LaPt5 (Cmmm) / LDA+U / calculated bandgap 0.00 eV; vs experiment: LaPt5 (CaCu5 type, P6/mmm): band gap = 0 eV (a metal, no gap)
CdZn2Te3 (P3m1), at 1.5 GPa / WC / calculated bandgap 0.92 eV
hexagonal NZr (P6̄2m, no. 189), in the unit cell of ZrO / LAK / calculated bandgap 0.00 eV; vs experiment: unstrained NZr (Fm-3m): band gap = 0 eV (a metal, no gap)
cubic Au₂SnZn (Fm3̄m, no. 225), in the unit cell of MgAu₂Sn / HSE06 / calculated bandgap 0.00 eV
PbCaF4 (I41/amd) / optB86b-vdW / calculated bandgap 4.71 eV
tetragonal ordered Sn₀.₂Si₀.₈C (I4̄, no. 82) / HSEsol / calculated bandgap 2.42 eV
tetragonal ordered Sc₀.₅Al₀.₅N (P4̄m2, no. 115), external pressure of 6 GPa / HSE06 / calculated bandgap 3.27 eV
La6Cu2SiGeSe14 (P3), -3.6% uniaxial strain along [1-100], other dimensions held / r2SCAN0 / calculated bandgap 3.26 eV
tetragonal C₄CaNi₄Sr₃ (I4̄2m, no. 121) / revTPSS / calculated bandgap 0.00 eV
rhombohedral As₄Ga₃In₂Sb (R3m, no. 160), (0001) in-plane biaxial strain of +2% / optB88-vdW / calculated bandgap 0.00 eV
rhombohedral Pt₅W (R32, no. 155) / HSE06 / calculated bandgap 0.00 eV
trigonal C₂Er₂LaN (P3̄m1, no. 164) / PBEsol / calculated bandgap 0.00 eV